DFT results

Calculations on ordered Cd0.25Mg0.75S0.625Se0.375 (space group P3m1) (under biaxial strain of +3% in the (0001) plane, other dimensions fixed) with PBE0@PBE yield a theoretical lowest direct band-gap energy E_dir of 2.932 eV.
Calculations on SnSiGeO6 (space group P1) (+1.6% (010) biaxial strain) with PBEsol (remark: doubtful) yield a hole effective mass mh* harmonically averaged over directions of 4.243 m_e.
With PBEsol, we obtain for VZr (space group Pm-3m) a cell volume per atom of 18.3 A^3/atom.
Calculations on ordered InSb0.25P0.75 (space group P-43m) with PBE yield a cell volume per atom of 29.0 A^3/atom.
Calculations on Tl (space group P63/mmc) with PBE+D3(BJ) yield a N(E) within ~0.2 eV of EF of 0.423 states/eV per atom, an orientationally averaged unscreened plasma frequency of 7.513 eV, an ωp (basal plane) of 7.007 eV, a c-axis Drude plasma frequency of 8.435 eV, an orientation-averaged ρλ product of 11.23 10⁻¹⁶ Ω m² and an in-plane ρλ product of 12.91 10⁻¹⁶ Ω m².
Calculations on ordered In1.5Ga0.5O3 (space group R3) with RPBE (remark: doubtful: it includes the strain energy of another functional's geometry) yield an enthalpy of formation of -1.41 eV atom⁻¹.
With HSE06@PBE, we obtain for a two-dimensional crystal of ordered Hg0.5Zn0.5Cl2 (with the lattice vectors of HgZnBr4) an electron affinity of 4.62 eV.
Calculations on ordered In0.5Ga1.5O3 (space group Cm) (uniaxial strain ∥ [010]: +2.25%, transverse dimensions constant) with SevenNet-0 (machine-learned potential) yield an E_strain of 4.780 meV/atom and a longitudinal stress in uniaxial tension (+) or compression (−) of 5.627 GPa.
Calculations on Li8SiGeO8 (space group Amm2) (-1.6% uniaxial strain along [010]) with GLLB-SC (remark: doubtful) yield a hole effective mass mh* harmonically averaged over directions of 2.509 m_e.
With PBE+D3(BJ), we obtain for H2Sb2HfO6 (space group P-3m1) (1.5 GPa) a theoretical band gap of 2.96 eV.
Calculations on ordered Mg0.2Cd0.6Zn0.2Te (space group Cm) (-2% (001) biaxial strain) with r2SCAN yield a distance from Mg to its farthest first-shell neighbor of 2.798 angstrom and a relative change in the (001) interplanar spacing of 2.221 %.
Calculations on ordered AlSe0.75S0.25 (space group P3m1) with PBE+D3(BJ) (remark: doubtful) yield a cell volume per atom of 23.8 A^3/atom.
Calculations on ordered HfGeSe0.5S0.5 (space group P4mm) with LDA yield an enthalpy of formation of -1.15 eV atom⁻¹.
With PBEsol, we obtain for Ta3Ni2Si (space group Fd-3m) (7.5 GPa) a theoretical band gap of 0.00 eV.
With PBE0@PBE, we obtain for a two-dimensional crystal of ordered W0.5Mo0.5S1.5Se0.5 (remark: doubtful) an ionization potential of 6.44 eV.
With LDA, we obtain for SrVS3 (space group P63/mmc) (with the lattice vectors of BaVS3) a magnetic moment of 0.15 Bohr magnetons per atom.
Calculations on ZrNi (space group P4/nmm) (7.5 GPa) with PBEsol yield a cell volume per atom of 15.2 A^3/atom. Experimentally, ZrNi (Cmcm) at ambient pressure has a volume of 16.65 Å³/atom (diffraction).
Calculations on Li6NBr3 (space group Fm-3m) (at 16 GPa) with HSE06@PBE yield a theoretical lowest direct band-gap energy E_dir of 3.625 eV.
Calculations on TiVW2N2 (space group C2221) with PET-OMat-S (machine-learned potential) yield a Hill shear modulus of 76.93 GPa, a Hill-averaged Young's modulus of 205.9 GPa, a highest Γ-point phonon frequency of the simulation cell of 699.2 cm⁻¹, an energy relative to the Imm2 ordering of -0.944 meV/atom, a VRH Poisson's ratio of 0.338 and a longitudinal wave speed cL in a polycrystal of 5.229 km s⁻¹.
With r2SCAN, we obtain for SnSiGe2 (space group Pm) (-1.5% biaxial strain in the (100) plane) a unit cell dimension a of 7.210 angstrom, a lattice constant b of 4.060 angstrom, a cell length c of 9.960 angstrom, a crystallographic density Dx of 4.991 g/cc, a mean NN distance of 2.440 angstrom and a smallest first-neighbour distance of tin of 2.559 angstrom.
With LDA, we obtain for W2S3Te (space group Imm2) an enthalpy of formation of -0.80 eV atom⁻¹.
Calculations on Cd6Se5Te (space group R3) with PET-OMAD-S (machine-learned potential) yield a cell volume per atom of 29.1 A^3/atom.
With LDA, we obtain for HfSnS4 (space group C2/m) (-3.6% uniaxial strain along [001]) a N(E) within ~0.2 eV of EF of 0.080 states/eV per atom.
With PBEsol, we obtain for In2GeGa2Te5 (space group R3m) (-0.5% (0001) biaxial strain) a N(E) within ~0.2 eV of EF of 0.405 states/eV per atom and an average in-plane stress (σxx + σyy)/2 (tensile > 0) of -0.335 GPa.
Calculations on ordered AlAs0.5P0.5 (space group P-4m2) ([001] axis strained uniaxially by +1.5%) with PBE+D3(BJ) yield a static relative permittivity of 10.8.
Calculations on ordered Hf0.75Zr0.25S0.75Se1.25 (space group P3m1) (+3.6% (0001) biaxial strain) with PBE+D3(BJ) yield a unit cell dimension a of 3.810 angstrom, a cell length c of 23.41 angstrom, a crystallographic density Dx of 6.305 g/cc, a mean NN distance of 2.634 angstrom, a smallest first-neighbour distance of selenium of 2.700 angstrom and a distance from Se to its farthest first-shell neighbor of 2.702 angstrom.
Calculations on ordered Sn0.1875Ge0.8125 (space group P3m1) with PBE yield a min. optical phonon freq. at Γ (imag. as negative) of 26.72 cm⁻¹.
Calculations on Au2Na (space group Fd-3m) (on the lattice of Au2Bi) with PBE yield a min. optical phonon freq. at Γ (imag. as negative) of 56.84 cm⁻¹.
With SevenNet-l3i5 (machine-learned potential), we obtain for ordered InSb0.25As0.75 (space group P3m1) (+1.6% (0001) biaxial strain) a cell volume per atom of 31.8 A^3/atom.
With MACE-MPA-0 (machine-learned potential), we obtain for NbWAl10 (space group P312) (-1.5% (0001) biaxial strain) a cell volume per atom of 15.1 A^3/atom.
Calculations on TaNbCN (space group R3m) with LDA yield a unit cell dimension a of 3.111 angstrom, a cell length c of 15.29 angstrom, a crystallographic density Dx of 11.65 g/cc, a mean NN distance of 2.171 angstrom, a smallest first-neighbour distance of tantalum of 2.147 angstrom and a distance from Ta to its farthest first-shell neighbor of 2.231 angstrom.
With HSE06@PBE, we obtain for LiCl (space group P63/mmc) a theoretical band gap of 6.44 eV. In the lab, LiCl (rock-salt, Fm-3m) shows a band gap of 9.5 eV (approximate).